Simulation summary

Crystal	Space group	System	experimental value	Theory	Remark	Result
Mg2Cd2CoCu3	P4/mmm	2 + 2 superlattice	-	HSEsol	doubtful: differences from other cells or methods may come from unequal k-meshes, smearings or other settings	maximum site-projected spin moment 1.917 μB
Ca2Mn2SbAsH2	#99	SL with (m, n) = (1, 1)	-	GGA-PBEsol	not the ground state	ΔEf -0.54 eV per atom
SiGeO4	I-4	1 + 1 superlattice	-	HSE	-	average electron effective mass 0.53 m₀
NbNi	#51	-	-	PET-OMat-S (machine-learned potential)	-	maximum zone-centre phonon frequency ω_max of the modelled cell 248.4 1/cm
Ti2Fe4AlGa	#123	SL with (m, n) = (1, 1)	-	r2SCAN-L	doubtful: it includes the strain energy of another functional's geometry	ΔEf -0.29 eV per atom
ZrCrV4C2	#12	SL with (m, n) = (2, 2)	-	r²SCAN	-	ΔEf -0.25 eV per atom
WIr2Pt2	#85	SL with (m, n) = (2, 2)	-	GGA-PBEsol	-	density of states N(E) averaged over approximately EF ± 0.4 eV 0.858 states/eV per atom
W6SnPb	#200	SL with (m, n) = (1, 1)	-	AM05	-	density of states N(E) averaged over approximately EF ± 0.4 eV 0.527 states/eV per atom; GH 108.7 GPa; isotropic Young's modulus in the Voigt–Reuss–Hill (VRH) scheme 286.4 GPa; maximum zone-centre phonon frequency ω_max of the modelled cell 214.6 1/cm; Hill-averaged Poisson ratio 0.317; polycrystalline longitudinal sound velocity 4.759 km/s
WAs	Pnma	-	-	HSE	-	volume 16.1 Å^3/atom
Ta2Pd5Ir5	P2/m	1 + 1 superlattice	-	AM05+SOC	-	density of states N(E) averaged over approximately EF ± 0.4 eV 0.832 states/eV per atom
KNaCu2Se2	P-3m1	-	-	HSE	-	volume 22.5 Å^3/atom
Hf2C	#227	-	-	r²SCAN	-	ρ 12.47 g/cm³; nearest-neighbor distance averaged over all atoms 2.257 Å; lattice parameter along the a axis 9.230 Å; average bond length from Hf to its 3 closest atoms 2.257 Å
MgYCuAsP	#156	SL with (m, n) = (1, 1)	-	GGA-PBEsol	-	GH 48.82 GPa; isotropic Young's modulus in the Voigt–Reuss–Hill (VRH) scheme 122.9 GPa; C11 159.8 GPa; C12 52.79 GPa; C13 51.82 GPa; C33 134.5 GPa
Hg2SeS	#115	SL with (m, n) = (1, 1)	-	r²SCAN	-	volume 27.9 Å^3/atom
Ba2AgIrS4	#38	SL with (m, n) = (2, 2)	-	GGA-PBEsol	-	incompressibility 46 GPa
ZnSnAsP	#81	SL with (m, n) = (2, 2)	-	HSE	-	ΔEf -0.26 eV per atom
TiPtSi	#62	-	-	PET-OMat-S (machine-learned potential)	-	ΔEf -1.00 eV per atom
Ni3Sb	#221	-	Ni3Sb (δ, Pmmn): formation enthalpy -75.3 kJ/mol	GGA-PBEsol	-	ΔEf -0.18 eV per atom
rock-salt zirconium mononitride	#225	-	-	HSE	-	density of states N(E) averaged over approximately EF ± 0.4 eV 0.272 states/eV per atom
IrGa	#62	-	IrGa (Pm-3m): formation enthalpy -86.6 kJ/mol (298 K, direct synthesis calorimetry)	r²SCAN	-	ΔEf -0.35 eV per atom
SrH2S2	-	two-dimensional structure, bilayer, 180° twist, H on top of H	-	HSE12s	-	CBM depth below vacuum 1.28 eV
TaWS4	#160	SL with (m, n) = (1, 1)	-	LDA	-	density of states N(E) averaged over approximately EF ± 0.4 eV 0.342 states/eV per atom
Lu4Sb2BiAs	#166	SL with (m, n) = (2, 2)	-	r²SCAN	-	volume 27.1 Å^3/atom
TaSbRh6	#123	SL with (m, n) = (1, 1)	-	HISS	-	volume 14.4 Å^3/atom